monoclinic C4HN5 (P2_1/c) by r²SCAN+D3(BJ)-ATM → volume 12 Å³ per atom; vs observed: volume 12.72 Å³/atom (200 K, diffraction)
cubic F6PtSr (Fm-3m) by PBEsol → volume 20 Å³ per atom
monoclinic InLaMgZn2 (C2) by MACE-MPA-0 (machine-learned potential) → volume 23 Å³ per atom
orthorhombic Ag2BaMnO4 (I222) by r2SCAN → volume 15 Å³ per atom
orthorhombic AlGaSb5Tl3 (Imm2), (010) in-plane biaxial strain of -0.8% by PET-OMat-S (machine-learned potential) → volume 35 Å³ per atom
monoclinic Co5Ir (C2/m) by PBEsol → volume 11 Å³ per atom
tetragonal Al4AuCuHf6 (I4/mmm) by HSEsol → volume 18 Å³ per atom
trigonal S2Se2WZr (P3m1) by r²SCAN+rVV10 → volume 22 Å³ per atom
tetragonal CoFe14Ni (I4/mmm), (001) in-plane biaxial strain of +1% by MACE-MPA-0 (machine-learned potential) → volume 12 Å³ per atom
Nb2NiBi (P21/m) by PBEsol → volume 18 Å³ per atom
monoclinic Pb2Se3Sn4Te3 (P2/m), under 2 GPa pressure by LDA → volume 28 Å³ per atom
C14H30Cl2N4O8 (P1) by rVV10 → volume 8 Å³ per atom; vs observed: volume 8.63 Å³/atom (293 K, diffraction)
triclinic Nb9S8 (P1) by PBEsol → volume 18 Å³ per atom
tetragonal K2NbO6Ta (P4/mmm) by r2SCAN → volume 13 Å³ per atom
trigonal Ag4Co3Cu (P3m1) by rVV10 → volume 15 Å³ per atom
monoclinic AgCu7O4 (C2/m) by SevenNet-l3i5 (machine-learned potential) → volume 13 Å³ per atom
orthorhombic MgSeTeZn (Pmm2) by PBEsol → volume 27 Å³ per atom
hexagonal SeTe2 (P6_3mc), uniaxial strain ε = -1.5% along [0001] by r²SCAN+D3(BJ) → volume 30 Å³ per atom
cubic BiCa2O6Ta (Fm-3m) by MACE-MPA-0 (machine-learned potential) → volume 16 Å³ per atom
trigonal Ga2Ge2Se5 (P-3m1) by vdW-DF-C09 → volume 22 Å³ per atom
monoclinic Ge5Ni2Pt3Ti5 (C2), under 15 GPa pressure by PBEsol → volume 15 Å³ per atom
stannite Cu2ZnGeSe4 (I-42m) by PET-OMat-S (machine-learned potential) → volume 23 Å³ per atom; vs observed: volume 21.73 Å³/atom (diffraction)
C3H10Cl2N2O4 (P-1) by HSE06+D3(BJ) → volume 10 Å³ per atom; vs observed: volume 9.76 Å³/atom (100 K, diffraction)
trigonal GeO6TaY (P312), (0001) in-plane biaxial strain of -1% by SevenNet-l3i5 (machine-learned potential) → volume 12 Å³ per atom